crystal & symmetry & system & theory & remark & result & experiment \\
\hline
1T-TiTe₂ & - & free-standing 2D crystal, 2-layer stack & rev-vdW-DF2 & - & WF 5.1 eV & TiTe2 (1T-CdI2 type, P-3m1): work function 5.5 eV ((001) face, very-low-energy electron diffraction) \\
Sc2FeAg & P4/mmm & (110) surface, 8.8 Å film & rMS-RPBEl & doubtful & WF 3.6 eV & - \\
Y₃NiIn₃Sn₂(10-10) & P-62m & 19.5 Å thick film & r2SCAN & - & WF 3.5 eV & - \\
Hf3SnS8 & P2/m & sheet, 1 layer & LDA & - & computed electronic band gap 0.7 eV & - \\
Na₂PdSe₂(100) & Cmc2₁ & 7.4 Å thick film & r2SCAN & - & surface formation energy 0.9 J m⁻² & - \\
Mg₅Rh₄Ga₂ & P-1 & Va_Rh⁰ defect (11-fold site), 33-atom host supercell & HSE06 & - & DOS within ~0.4 eV of EF 0.231 states/eV per atom & - \\
Cd₂HgO₃(10-10) & R-3m & 3.9 Å thick film & r2SCAN & - & DOS within ~0.2 eV of EF 0.333 states/eV per atom & - \\
Ag3PSe4 & Pmn21 & Au substituting for Ag (site 1 of 2), 8.33% Au & HSE06 & doubtful: this method may have relaxed the cell to another structure than the given one & computed widest DOS gap near the Fermi level EF 1.318 eV; computed energy of the lowest unoccupied state relative to the highest occupied state 1.318 eV & - \\
Ba2Sn2S3O3 & Fmmm & - & MN15-L & doubtful & DOS within ~0.4 eV of EF 0.222 states/eV per atom & - \\
Li2HgSiSe4 & Pmn21 & - & r2SCAN & - & computed electronic band gap 1.9 eV & - \\
CuInO₃(11-20) & R3m & 6.8 Å thick film & HSE06 & - & computed Eg^dir 1.053 eV & - \\
BaSrCa₂Pt & P2/m & La_Ca defect, site fraction 1/12 & MGGAC & - & DOS within ~0.4 eV of EF 0.706 states/eV per atom & - \\
Cr₃GaTiSe₈ & R3m & Va_Se⁰ defect (next to 3 Cr), 26-atom host supercell & r2SCAN & - & net magnetic moment of the simulation cell (spin only) 19.9 μB; maximum site-projected spin moment 3.388 μB & - \\
Zr₅S₂(001) & C2/c & 9.6 Å thick film & LDA & doubtful: it includes the strain energy of another functional's geometry & surface formation energy 1.9 J m⁻² & - \\
HfTiSi & Pnma & - & TM & - & DOS within ~0.4 eV of EF 0.908 states/eV per atom & - \\
SrCuMnTe3 & P21/m & (010) surface, 4.1 Å film & r2SCAN & - & electron affinity χ 4.9 eV & - \\
Zr₆RuBi₂ & P31m & Ru_Bi⁰ defect, 27-atom host supercell & r2SCAN & - & avg. 1NN radial relaxation around the defect (+ outward, − inward) -0.114 angstrom; largest displacement of a host atom 0.273 angstrom & - \\
HfZrRuRh(110) & F-43m & 4.6 Å thick film & optB88-vdW & - & computed electronic band gap 0.0 eV & - \\
Mo₅RuAl₂ & P-4m2 & Cᵢ⁰ defect, 32-atom host supercell & r2SCAN & doubtful: a label or description may not fit the structure that was computed & largest displacement of a host atom 0.415 angstrom & - \\
ordered Ir₂RhCoAl₃.₅Ga₀.₅ & C2/m & close dopant pair & HISS & doubtful: it includes the strain energy of another functional's geometry & pair interaction energy (negative = attractive) -0.002 eV & - \\
h-YInO₃ & - & Ni_In defect, site fraction 1/6 & HSE06 & doubtful & computed widest DOS gap near the Fermi level EF 2.336 eV & undoped YInO3 (P63cm): band gap 3.8 eV (powder, diffuse reflectance edge) \\
Ba₂ZrPdO₆ & Fm-3m & Va_Zr⁰ defect, 40-site supercell, all Δμ = 0 relative to the elemental phases & PBEsol & - & defect formation enthalpy ΔHf 13.7 eV & - \\
Cs₂KIrH₆ & Fm-3m & - & PBEsol & - & GH 12.85 GPa; Hill-averaged Young's modulus 32.94 GPa; second-order elastic constant C11 38.01 GPa; second-order elastic constant C12 18.69 GPa; second-order elastic constant C44 15.56 GPa & - \\
RbNaPb2As2 & P3m1 & (11-20) surface, 4.3 Å film & MS1 & - & electron affinity χ 2.0 eV & - \\
MnCoPt6 & P4/mmm & neutral Co vacancy, 32-atom cell, from the pure elements & r²SCAN+rVV10 & not the ground state; doubtful: it includes the strain energy of another functional's geometry & defect formation enthalpy ΔHf 1.3 eV & - \\
Mg₃In₂Ga(010) & Cmmm & 20.4 Å thick film & SevenNet-l3i5 (machine-learned potential) & - & surface formation energy 0.5 J m⁻² & - \\
A15 Ta₃Au & Pm-3n & Mn_Ta defect, site fraction 1/24 & PBEsol+DMFT & - & long-time d-shell moment in the paramagnet (maximum over sites) 3.013 μB; largest instantaneous d-shell moment m_inst 3.295 μB & - \\
NbAu₂ & P6/mmm & Re_Au defect, Re doping level: 8.33% & HSEsol & - & DOS within ~0.4 eV of EF 0.397 states/eV per atom & - \\
ordered Mg₀.₁₂₅Zn₀.₅Cd₀.₃₇₅S₀.₂₅Se₀.₂₅Te₀.₅ & P1 & - & HSE06 & - & average distance from Mg to its 4 nearest neighbors 2.639 angstrom & - \\
ordered Ag₃Ta₀.₅Nb₀.₅S₄ & P-4m2 & Va_Ag⁰ defect (site 3 of 3), 32-site supercell, all Δμ = 0 relative to the elemental phases & vdW-DF-cx & doubtful: it includes the strain energy of another functional's geometry & defect formation enthalpy ΔHf 0.9 eV & - \\
NbMo₂Pt₄Al₄ & Cm & - & r2SCAN & doubtful: the average over energy may be far from the value at the Fermi level itself, and can even change the other way & DOS within ~0.4 eV of EF 0.510 states/eV per atom & - \\
CdZnI4 & P-4m2 & Te substituting for I (next to 2 Cd), 1 in 16 & r²SCAN+rVV10 & doubtful: it includes the strain energy of another functional's geometry & substitution energy 1.8 eV & - \\